Formula, Symmetry, System, Method, Remark, Result, experiment
Ga₃Al₃P₂Sb₄, "P3m1, #156", under uniaxial strain of +0.75% in the [112̄0] direction, DFT-PBEsol, -, atomic volume 25.9 Å^3/atom, -
GaY₂BP₄, "Pm, #6", -, hybrid DFT (HSE06), -, N(E) within ~0.2 eV of EF 0.113 states/eV per atom, -
TaCo₃S₄, "P4̄3m, #215", -, PBEsol+DMFT, not the ground state, computed bandgap energy 0.00 eV, -
KNa₂CdH₅, "Immm, #71", -, DFT-PBEsol, -, atomic volume 14.4 Å^3/atom, -
ZrSi₄C₅, "I4̄, #82", -, WC, -, atomic volume 11.4 Å^3/atom, -
Mg₂AuCu₃, "R3̄m, #166", -, DFT (LDA), -, N(E) within ~0.2 eV of EF 0.426 states/eV per atom, -
CdLa₂SiO₆, "R3̄, #148", -, AM05, -, average ε∞ 4.894; long-wavelength index of refraction (isotropic average) 2.212; refractive index difference ne − no -0.074, -
BiSbV2O8, P2, -, PET-OMat-S (machine-learned potential), -, atomic volume 17.7 Å^3/atom, -
LaNbS₄, "I4₁/a, #88", -, MACE-MPA-0 (machine-learned potential), -, E_f -1.33 eV per atom, -
SrCaLa₂Cu, "P4/mmm, #123", -, hybrid DFT (HSE06), -, computed bandgap energy 0.00 eV, -
CaBiBO₄, "C2/m, #12", -, DFT (r2SCAN), -, atomic volume 13.5 Å^3/atom, -
RbMg₄Sb₃, "P4/mmm, #123", -, DFT (r2SCAN), -, atomic volume 31.4 Å^3/atom, -
AuSbSn, F-43m, -, WC, -, ⟨vF⟩ 6.753 10⁵ m/s, -
InAl6P7, R3m, -, DFT (r2SCAN), -, directionally averaged hole effective mass (harmonic mean) 0.413 m_0; shear modulus (VRH average) 48.33 GPa; E_VRH 122.3 GPa; elastic constant C11 160.0 GPa; elastic constant C12 54.50 GPa, -
orthorhombic CaCl2, Pnnm, -, DFT-PBEsol, -, bulk modulus B 20 GPa, -
NbNiGe, "F4̄3m, #216", -, TM, -, atomic volume 15.4 Å^3/atom, -
TaRu₃Ge₂, "P4/mmm, #123", under uniaxial strain of +1.6% in the [001] direction, PET-OMat-S (machine-learned potential), -, lowest zone-centre optic mode frequency (negative when imaginary) 51.98 cm⁻¹, -
AlB2-type CrB₂, -, shear strain of +0.75% between the [11̄00] and [112̄0] directions, hybrid DFT (HSE06), without LO-TO splitting, highest optical phonon frequency at Γ 936 cm⁻¹, -
Hf₅S, "C2/m, #12", -, hybrid DFT (HSE06), -, atomic volume 21.3 Å^3/atom, -
SrO₂, "Cmcm, #63", -, hybrid DFT (HSE06), -, atomic volume 17.4 Å^3/atom, SrO2 (I4/mmm): volume = 13.76 Å³/atom (diffraction)
Ti4Al3, P6/mmm, -, r2SCAN+SOC, -, N(E) within ~0.2 eV of EF 0.533 states/eV per atom, -
TaAu, "P4/nmm, #129", "m/n superlattice, m = 4, n = 4", DFT (LDA), -, E_f -0.10 eV per atom, -
NaPt₂Se₃, "R3̄m, #166", -, DFT (r2SCAN), without LO-TO splitting, highest optical phonon frequency at Γ 225 cm⁻¹, -
CsRbSn2O3, R-3m, "-2.4% biaxial strain in the (10-10) plane, other dimensions held", hybrid DFT (HSE06), -, computed bandgap energy 1.69 eV, -
Rb₂AgAsF₆, "Fm3̄m, #225", cell parameters taken from Rb₂NaAsF₆, GW (G0W0 from PBE), -, computed bandgap energy 4.16 eV, -
ordered W₀.₅Mo₀.₅Si₀.₅Ge₁.₅, "Amm2, #38", -, PET-OMat-S (machine-learned potential), -, bulk modulus B 169 GPa, -
wolframite-type InVO₄, -, "(001) plane strained biaxially by +3%, remaining dimensions unchanged", DFT (r2SCAN), -, energy difference ΔE with respect to the unstrained lattice 22.25 meV per atom; direction-averaged in-plane stress σip (positive for tension) 9.816 GPa, -
SrBeSbH, P3m1, "+3% uniaxial strain along [0001], other dimensions held", DFT (r2SCAN), -, energy difference ΔE with respect to the unstrained lattice 4.324 meV per atom; uniaxial stress σ (positive in tension) 2.380 GPa, -
ordered W₀.₇₅Mo₁.₂₅Ta, "Imm2, #44", -, r2SCAN+SOC, -, atomic volume 16.4 Å^3/atom, -
Rh₅Ru, "P4/mmm, #123", -, DFT (LDA), doubtful: it includes the strain energy of another functional's geometry, E_f 0.02 eV per atom, -
SrTlO6I, P312, -, DFT (r2SCAN), without LO-TO splitting, highest optical phonon frequency at Γ 692 cm⁻¹, -
MnAu₂Ga, "Fm3̄m, #225", under uniaxial strain of -1.2% in the [110] direction, r2SCAN+rVV10, -, net spin moment 1.03 Bohr magnetons per atom, -